Q: What does r2SCAN+rVV10 give for Ti<sub>3</sub>C (No. 71)?
A: The volume is 14.5 Å³/atom.

Task: estimate the rVV10 result for Pt<sub>2</sub>Si<sub>2</sub>SO<sub>5</sub> (No. 8).
Answer: volume 14.6 Å³/atom

Task: estimate the GGA-PBEsol result for ordered Sc<sub>0.5</sub>In<sub>0.5</sub>N (No. 166) (under biaxial strain of +0.8% in the (0001) plane).
Answer: volume 12.0 Å³/atom

Task: estimate the revTPSS result for layered MoLiO<sub>2</sub> (No. 166) (under an applied pressure of 2 GPa).
Answer: volume 8.9 Å³/atom

Task: estimate the r²SCAN result for AgCuSn2 (P4/mmm).
Answer: volume 20.1 Å³/atom

Q: What does HSE03 give for Ga<sub>2</sub>Cd<sub>3</sub>MgCa<sub>6</sub> (No. 107)?
A: The volume is 27.8 Å³/atom.

Task: estimate the r²SCAN result for alpha-KHF2 (I4/mcm).
Answer: volume 13.3 Å³/atom
Experimentally, KHF2 (I4/mcm) has a volume of 13.68 Å³/atom (diffraction).

Q: What does r²SCAN give for Hf2NbSi (P4/mmm)?
A: The volume is 18.5 Å³/atom.

Q: What does PET-OMat-S (machine-learned potential) give for SnNiO<sub>3</sub> (No. 148) (-1.5% axial strain in the [11-20] direction)?
A: The volume is 11.5 Å³/atom.

Task: estimate the r2SCAN+D3(BJ) result for VSc<sub>3</sub>O<sub>4</sub>Br<sub>4</sub> (No. 42) (under an applied pressure of 1.5 GPa).
Answer: volume 18.8 Å³/atom

Q: What does r²SCAN give for Sr2Al2O5 (C2/m)?
A: The volume is 12.7 Å³/atom.

Q: What does MACE-MPA-0 (machine-learned potential) give for InScK<sub>2</sub>Cl<sub>6</sub> (No. 148)?
A: The volume is 32.4 Å³/atom.